Computed values

[DFT (PBEsol)] Cu4Hg2Si2Te5S3 (P1): E_f = -0.17 eV per atom
[r²SCAN+D3(BJ)] VSnS4 (Pmn21): D(E) averaged from about 0.4 eV below to about 0.4 eV above EF = 0.326 states/eV per atom, spin polarization near EF = 77.14 %, maximum local spin moment = 1.159 Bohr magnetons
[mBEEF] La2RhPtP2 (P3m1), neutral rhodium on the phosphorus site (next to 3 Rh), 54-site supercell, all Δμ = 0 relative to the elemental phases (remark: doubtful: it includes the strain energy of another functional's geometry): defect formation enthalpy ΔHf = 2.63 eV
[DFT (PBEsol)] KCeSiS4 (P21/m): calculated largest Eg near the Fermi energy = 1.712 eV, calculated electronic gap between occupied and empty levels = 0.000 eV; vs experimental value: optical gap = 2.68 eV (powder, diffuse reflectance)
[DFT (PBEsol)] CdCoOS, (100) film, about 11 Å thick (on the ordered crystal's own axes): net spin moment = 0.52 μB/atom
[MACE-MPA-0 (machine-learned potential)] Mg4Zn3O7 (R3), neutral missing oxygen atom (site 2 of 3), 28-site supercell, all Δμ = 0 relative to the elemental phases: defect formation enthalpy ΔHf = 5.64 eV
[DFT (PBEsol)] InSbO3 (R3m), (11-20)-oriented surface, film thickness 8.9 Å: calculated band gap = 2.76 eV
[rVV10] TaSe2 (P-6m2), W substituting for Ta (site 2 of 3), 1 in 16: D(E) averaged from about 0.4 eV below to about 0.4 eV above EF = 0.674 states/eV per atom
[HSE06 hybrid DFT] MnBr2 (P63mc), free-standing 2D crystal, number of layers: 1: maximum local spin moment = 4.553 Bohr magnetons
[r2SCAN meta-GGA] LaPtSiGe (Amm2): V/N = 20.4 Å^3/atom
[vdW-DF-cx] MgPtAl (Pnma), neutral missing magnesium atom, 24-site supercell, all Δμ = 0 relative to the elemental phases (remark: doubtful: it includes the strain energy of another functional's geometry): defect formation enthalpy ΔHf = 2.41 eV
[r²SCAN+rVV10] BaAg2O2 (I41/amd): calculated band gap = 2.14 eV